Calculated properties

| Formula | Space group | Method | Mean atomic volume [A^3/atom] | experimental value |
|---|---|---|---|---|
| MgPd$_2$PtB | P4/mmm | r2SCAN | 14 | - |
| La$_2$Pt$_2$Zn | P4/mbm | r2SCAN | 24 | - |
| La3Mg11 | Immm | r2SCAN | 27 | - |
| Ba$_3$Ge$_2$Te$_6$ | I4/mmm | r2SCAN+rVV10 | 37 | - |
| Tl$_2$ZnNp$_3$O$_{12}$ | C2/m | r2SCAN | 17 | - |
| Ca$_5$PtGe$_2$ | I4/mcm | r2SCAN | 27 | - |
| C$_{32}$H$_{24}$N$_2$O$_{14}$Rh$_2$ | P$\bar{1}$ | r2SCAN+rVV10 | 11 | - |
| LaZn$_7$ | Immm | r2SCAN | 18 | - |
| Ti8AuSn2 | C2/m | r2SCAN | 18 | - |
| SrCuZn$_3$ | Cmcm | r2SCAN | 19 | - |
| Na$_2$YInO$_4$ | P2/m | r2SCAN | 13 | - |
| Cs3SrPb2F9 | P-3m1 | r2SCAN | 22 | - |
| AgHf2S4 | Fd-3m | r2SCAN | 22 | - |
| PdAg$_3$Au$_4$ | I4/mmm | r2SCAN | 17 | - |
| CsRbAlF$_6$ | P3m1 | r2SCAN | 17 | - |
| HgCd$_5$Cl$_{12}$ | C2/m | r2SCAN+rVV10 | 25 | - |
| La$_2$PdAg$_3$Sn$_4$ | P$\bar{4}$m2 | r2SCAN | 24 | - |
| Ca$_8$AuGa$_2$ | C2/m | r2SCAN | 31 | - |
| CaLa$_4$Sb$_5$ | Immm | r2SCAN+rVV10 | 34 | - |
| TeSe$_2$ | P2$_1$/c | r2SCAN+rVV10 | 30 | - |
| ZrPd$_8$Cu$_2$ | C2/m | r2SCAN | 15 | - |
| Zr$_5$Ge$_2$As$_2$ | Cmce | r2SCAN | 20 | - |
| SrCaAg | Pnma | r2SCAN | 34 | - |
| Na3MoH8 | I-42m | r2SCAN | 10 | - |
| TlInP$_2$Se$_6$ | P$\bar{1}$ | r2SCAN+rVV10 | 27 | volume = 26.06 Å³/atom (175 K, diffraction) |
| CmTeCl | P4/nmm | r2SCAN+rVV10 | 26 | - |
| C$_{12}$H$_{12}$O$_4$ | C2/m | r2SCAN+rVV10 | 9 | volume = 9.20 Å³/atom (293 K, diffraction) |
| Sr2La3PaN6 | C2/m | r2SCAN | 18 | - |
| YPdCuGa$_2$ | I$\bar{4}$m2 | r2SCAN | 18 | - |
| Y$_3$C$_2$Sb | P6$_3$/mmc | r2SCAN | 20 | - |
| Nb$_3$Ru | P4/mmm | r2SCAN | 17 | - |
| CaGdCuS$_3$ | Cmcm | r2SCAN | 21 | - |